Calculations on Mg12Ca in I4/mmm, no. 139 with r2SCAN yield a formation energy of 0.0 eV atom⁻¹.
With r2SCAN+U, we obtain for VTiNaF6 in C2/c, no. 15 an E_hull of 38 meV/atom and a density of 3.29 g/cc.
Calculations on WBa3N4 in Pnma, no. 62 with r2SCAN yield a m_e*[100] of 1.0 m0, a conduction-band effective mass along c of 1.4 m0 and an effective electron mass in the b direction of 4.1 m0.
With HSE06, we obtain for double perovskite BiKCs2F6 a computed direct gap E_g^dir of 6.48 eV, a computed SOC-corrected band gap of 5.36 eV and a computed spin-orbit-corrected direct band-gap energy of 5.46 eV.
Calculations on Hf3Zn3C in Fd-3m with r2SCAN yield an absorption cross section per unit volume of a small sphere in water from 400 to 700 nm of 17 μm²/μm³ and an absorption cross section per unit volume of a small sphere in water from 700 to 1350 nm of 4.9 μm²/μm³.
Calculations on Ga8Zn2Cu in P4/mmm, no. 123 with r2SCAN yield a number of electrons in occupied 3d states per Cu atom of 9.7, a centre of gravity of the occupied Cu 3d states with respect to the Fermi energy of -3.93 eV, a number of electrons in occupied 3d states per Zn atom of 10, a centre of gravity of the occupied Zn 3d states with respect to the Fermi energy of -7.79 eV, a number of electrons in occupied 4s states per Ga atom of 1.2 and a centre of gravity of the occupied Ga 4s states with respect to the Fermi energy of -5.84 eV.
With r2SCAN+U, we obtain for orthorhombic CrBiO3 a mean Bader charge on bismuth atoms of 1.97 e, a mean Bader charge on chromium atoms of 1.87 e and a mean Bader charge on oxygen atoms of -1.28 e.
Calculations on Ba4SeS3 in Cmmm, no. 65 with r2SCAN+rVV10 yield a G of 25.7 GPa, a Young modulus of 64.9 GPa, a lateral contraction ratio ν of 0.26, a density of 4.49 g/cc, a B of 45.0 GPa and a universal anisotropy of 1.0.
With r2SCAN, we obtain for NaBiO2 in C2/c a K_0 of 48 GPa.
With r2SCAN, we obtain for ZnBa2Si in Amm2, no. 38 an α_s (opaque sample) of 56 %, a luminous transmittance of a 10 nm thick film of 35 %, a width of the energy range where the principal components of Re ε differ in sign of 0.00 eV and an absorptive part ε_2 of the interband dielectric function averaged from 800 to 2500 nm of 23.
With r2SCAN, we obtain for Au4Ag2MgLa in R-3m, no. 166 a reflectance at 450 nm of 63 %, a reflectance at 550 nm of 66 %, a reflectance at 633 nm of 68 % and a reflectance at 650 nm of 69 %.
Calculations on VTl3Se2S2 in Fmm2, no. 42 with r2SCAN+rVV10 yield a mean Bader charge on thallium atoms of 0.59 e, a mean Bader charge on vanadium atoms of 1.51 e, a mean Bader charge on selenium atoms of -0.79 e and a mean Bader charge on sulfur atoms of -0.85 e.
With r2SCAN, we obtain for Sr2IrPtAl4 in Amm2 a Fermi-level density of states g(E_F) in the presence of SOC of 0.45 per eV per atom.
Calculations on Li8OBr3Cl3 in R-3m, no. 166 with r2SCAN yield a mean Bader charge on lithium atoms of 0.90 e, a mean Bader charge on oxygen atoms of -1.74 e, a mean Bader charge on bromine atoms of -0.90 e and a mean Bader charge on chlorine atoms of -0.93 e.
With r2SCAN, we obtain for AlZn2Ti9 in P4/mmm, no. 123 a resistivity–mean free path product along the worst axis of 16.3 ×10⁻¹⁶ Ω m².
Calculations on C25H28O4 in P1, no. 1 with r2SCAN+rVV10 yield a pressure coefficient of the band gap dE_g/dP of -57.5 meV/GPa, a computed band gap volume deformation potential of 0.75 eV, a computed volume deformation potential of the minimum direct band gap of 0.54 eV and a B of 13.1 GPa.
With r2SCAN+rVV10, we obtain for In3CuK2Se6 in C2/c, no. 15 an E_hull of 8 meV/atom, a cohesive energy of the solid of 3.42 eV atom⁻¹ and a density of 4.61 g/cc.
Calculations on CsCl-type AgLa in Pm-3m, no. 221 with r2SCAN yield a K_0 of 55 GPa. Measurements on AgLa (Pm-3m) find a bulk modulus of 48.9 GPa (270 K, from measured elastic constants).
With r2SCAN, we obtain for C14 Laves phase Ni2U an ε_2^inter(0.5 eV) of 92, an ε_2^inter(0.75 eV) of 81, an ε_2^inter(1 eV) of 69, an ε_2^inter(1.25 eV) of 56, an ε_2^inter(1.5 eV) of 45 and an ε_2^inter(2 eV) of 34.
Calculations on AuPtCl4 in P-1, no. 2 with HSE06 yield a largest sphere-integrated Au moment magnitude of 0.45 μ_B and a largest sphere-integrated Cl moment magnitude of 0.10 μ_B.
With r2SCAN, we obtain for Ru4FeTa3 in Pmmm, no. 47 a mean Bader charge on tantalum atoms of 1.31 e, a mean Bader charge on iron atoms of 0.38 e and a mean Bader charge on ruthenium atoms of -1.08 e.
Calculations on CdRbAsCl6 in P312, no. 149 with r2SCAN+rVV10 yield a V_zz at the Rb nucleus of -2.41 ×10²¹ V/m², an EFG asymmetry (Rb) of 0.00, a magnitude of e²qQ/h at the Rb site of 7.79 MHz, a highest Rb NQR frequency of 3.90 MHz, a V_zz at the Cd nucleus of 1.00 ×10²¹ V/m² and an EFG asymmetry (Cd) of 0.00.
With r2SCAN, we obtain for SnPuCsF6 in P1, no. 1 a conduction-band effective mass of 29.00 m0.
Calculations on MnHf6Se2 in P-62m, no. 189 with r2SCAN yield a nearest-neighbour Hf–Mn distance of 2.55 angstrom and a nearest-neighbour Hf–Se distance of 2.86 angstrom.